Calculated properties

(203̄)-oriented monoclinic Pd₃Ba₅H₂ surface (C2/m, No. 12)
functional: DFT-r2SCAN
specific surface energy: 0.39 J m⁻²

monoclinic TiLi₂Cl₆ (C2/m, No. 12)
functional: r2SCAN+rVV10
calculated smallest direct gap: 2.46 eV

Si: silicon with 1 C, 1 F and 1 H added, and 2 Si removed, structure 0548ed
functional: our DFT code (PBEsol)
energy change from the start: -0.47 eV

(102)-oriented anti-ThCr2Si2-type BiLa₂O₂ surface
functional: r2SCAN+rVV10
specific surface energy: 0.92 J m⁻²

L12 Sn₃La
functional: DFT-PBE
cell volume per atom: 28.0 Å³ per atom
observed: volume = 27.34 Å³/atom (diffraction)

(0001)-oriented rhombohedral LiAsF₆ surface (R3̄, No. 148)
functional: r2SCAN+rVV10
specific surface energy: 0.37 J m⁻²

(0001)-oriented rhombohedral Zr₂AsTe₂ surface (R3̄m, No. 166)
functional: r2SCAN+rVV10
specific surface energy: 0.19 J m⁻²

tetragonal OsSrSi (P4/nmm, No. 129)
functional: DFT-PBE
magnetic moment: 0.00 Bohr magnetons per atom

−0.3% strained Rh₃Cu/Ir(111) surface at 180 °C
functional: our DFT code (PBE)
d-band center: -1.86 eV
min. ΔE_ex with the 2nd layer: -0.05 eV
C–O stretching wavenumber of CO adsorbed at a top site: 2023 cm-1
desorption temperature: 584 K
CO coverage θ: 0.75 ML

InP: InP with 1 Be, 1 Mg and 2 H added, and 2 In removed, structure c8900f
functional: our DFT code (PBEsol)
energy change from the start: -0.42 eV

crystal of ZnO grown under hydrogen at 10^−2 bar, anion share 0.9 and a temperature of 800 °C, with sodium doping of 10^18 per cm³
functional: our DFT code (r2SCAN)
remark: hydrogen from H2 or its compound with the anion, whichever gives it the lower chemical potential
Fermi level position at 300 K: 0.177 eV
acceptor ionization energy: 0.234 eV
log₁₀(solubility/cm⁻³): 19.95
thermodynamic supersaturation: -0.728 eV

hexagonal SnThCl₆ (P6̄, No. 174)
functional: r2SCAN+rVV10
cell volume per atom: 25.7 Å³ per atom

monoclinic Sn₂ScAgS₆ (C2/m, No. 12)
functional: DFT-PBEsol
enthalpy of formation: -0.73 eV/atom

CN/Ge₁Si₁Ge₂Si₁/F under 3% compressive strain at an electron density of 8.3×10¹² cm⁻²
functional: Quantum ESPRESSO (PBE, charged gate)
Stark shift of the band gap: -58 meV
gate voltage: -2.79 V
capacitance-equivalent oxide thickness: 1.81 nm

InSe: monolayer InSe with 2 O and 1 H added, and 1 In and 1 Se removed, structure b2472d
functional: our DFT code (PBEsol)
energy change from the start: -0.38 eV

tetragonal CoK₃O₄ (I4̄2m, No. 121)
functional: r2SCAN+U
enthalpy of formation: -1.29 eV/atom